- demicheleite-(Br) (bismuth sulfobromide) [Pnma], under uniaxial strain of +1.5% in the [010] direction: DFT-LDA mean electron mass 0.37 electron masses
- cadmium mercury sulfide (CdHgS2) [P-4m2]: DFT (PBEsol) bulk modulus 61 GPa
- fcc gold: AM05 density of states within about 0.2 eV of the Fermi level 0.273 states/eV per atom, mean Fermi velocity 13.93 10⁵ m/s, elastic constant C11 162.8 GPa, elastic constant C12 146.0 GPa [expt.: C11 192.5 GPa (single crystal, 300 K), C12 163 GPa (single crystal, 300 K)]
- ZrWTe8 [P422], on the lattice of TiWTe8: revPBE density of states within about 0.2 eV of the Fermi level 0.281 states/eV per atom